Task: estimate the PET-OMat-S+D3(BJ) (machine-learned potential) result for orthorhombic NbPO5 [Pnma] (+1% uniaxial strain along [100]).
Answer: energy relative to the unstrained cell 0.762 meV/atom and uniaxial stress, positive in tension 1.648 GPa

Task: estimate the DFT (LDA) result for a 2D form of GeIn₂STe₃.
Answer: density of states within about 0.2 eV of the Fermi level 0.279 states/eV per atom and mean in-plane Young's modulus of the sheet 86.11 N/m

Q: What does PET-MAD-S 1.6 (machine-learned potential) give for PbHgSeTe [R3m]?
A: The volume is 29 Å³ per atom.

Task: estimate the MACE-MPA-0 (machine-learned potential) result for LaNbO4 [I41/a] (-3% biaxial strain in the (001) plane).
Answer: volume 14 Å³ per atom
As measured, unstrained LaNbO4 (C2/c) has a volume of 13.85 Å³/atom (diffraction).

Q: What does DFT (LDA) give for HfGe₅N₈ [R-3m, #166]?
A: The formation energy is -0.5 eV per atom.

Task: estimate the RPBE result for HfRh₃ [Pm-3m, #221] (under 4 GPa pressure).
Answer: density of states within about 0.2 eV of the Fermi level 0.919 states/eV per atom and mean Fermi velocity 4.161 10⁵ m/s

Task: estimate the revPBE+D3(BJ) result for zinc selenide (ZnSe) [P4/nmm, #129] (-1.5% isotropic strain within the (001) plane).
Answer: energy relative to the unstrained cell 1.925 meV/atom and mean in-plane stress, positive in tension -1.032 GPa

Q: What does DFT (r2SCAN) give for SnSi₄Ge₅ [I-4, #82] ([001] axis strained uniaxially by +1%)?
A: The volume is 23 Å³ per atom.

Task: estimate the HSE06@PBE result for Zr3GeO8 [C2/m].
Answer: calculated smallest direct gap 3.886 eV

Task: estimate the MACE-MPA-0 (machine-learned potential) result for HgBa₂Ca₂Pd₃O₈ [P4/mmm, #123].
Answer: volume 16 Å³ per atom

Task: estimate the Tersoff (force field) result for SiGe [P-6m2, #187] ([11-20] axis strained uniaxially by +1.6%).
Answer: lowest optical phonon at the zone centre (negative if imaginary) 83.13 cm⁻¹

Task: estimate the MACE-MPA-0 (machine-learned potential) result for ScGaO3 [Cm].
Answer: formation energy -2.8 eV per atom

Task: estimate the DFT (PBE) result for GeS [R3m].
Answer: volume 21 Å³ per atom
In experiments on GeS (Pnma), the volume is 20.54 Å³/atom (diffraction).

Task: estimate the DFT (r2SCAN) result for niobium dioxide (NbO₂) [I4₁/amd, #141] ([110] axis strained uniaxially by +1%).
Answer: volume 12 Å³ per atom
In experiments on unstrained NbO2 (I41/a), the volume is 11.68 Å³/atom (diffraction).

Task: estimate the DFT (LDA) result for FeCoPt [P3m1, #156] (remark: doubtful: it includes the strain energy of another functional's geometry).
Answer: formation energy 0.1 eV per atom

Task: estimate the DFT (PBEsol) result for Pd₆GeSi₂ [P-62m, #189] (+3% equibiaxial strain in (0001), other strain components zero).
Answer: density of states within about 0.2 eV of the Fermi level 0.217 states/eV per atom and mean in-plane stress, positive in tension 11.00 GPa